Simulation summary

formula & space group & case & method & mean atomic volume [Å³ per atom] & experimental value \\
\hline
GdCuInO4 & I4mm & at 2 GPa & MACE-MPA-0 (machine-learned potential) & 12.3 & - \\
SnAuIn$_3$ & Cm & - & PBE & 26.4 & - \\
Cd3HgZn2Se6 & P3m1 & - & optB88-vdW & 27.9 & - \\
BN & P$\bar{6}$m2 & - & optB88-vdW & 8.9 & BN (F-43m): volume 5.91 Å³/atom (diffraction) \\
HfCo$_2$Si$_2$ & I4/mmm & +1.6% uniaxial strain along [001] & PBEsol & 13.0 & - \\
ordered MgS$_{0.5}$Se$_{0.5}$ & P$\bar{4}$m2 & - & PBE & 24.9 & - \\
MoHfO$_5$ & Pm & - & PBEsol & 13.4 & - \\
V$_3$NbO$_8$ & Cm & spins ferromagnetic & r2SCAN & 12.0 & - \\
IrTe$_2$ & C2/m & +2% biaxial strain in the (001) plane & PBEsol & 24.0 & unstrained IrTe2 (C2): volume 23.77 Å³/atom (100 K, diffraction) \\
tausonite (TiSrO$_3$) & - & at 1.5 GPa & PBEsol & 11.7 & TiSrO3 (Pm-3m) at ambient pressure: volume 11.85 Å³/atom (diffraction) \\
V$_2$Ta$_5$C$_6$Si & R3m & +3% biaxial strain in the (0001) plane & PET-OMat-S (machine-learned potential) & 11.8 & - \\
Al$_2$LuLaO$_6$ & I$\bar{4}$2m & - & SevenNet-0 (machine-learned potential) & 10.6 & - \\
ordered Sc$_{0.2}$Ga$_{0.4}$Al$_{0.4}$N & R3m & at 5 GPa & PBEsol & 11.3 & - \\
AlNiDy$_3$S$_7$ & P6$_3$ & - & PBE & 20.2 & - \\
AlScO$_3$ & R32 & - & PBE & 10.3 & AlScO3 (Pnma): volume 9.30 Å³/atom (293 K, diffraction) \\
NiAs-type MoN & P63/mmc & - & SevenNet-l3i5 (machine-learned potential) & 10.0 & MoN (P63mc): volume 10.01 Å³/atom (diffraction) \\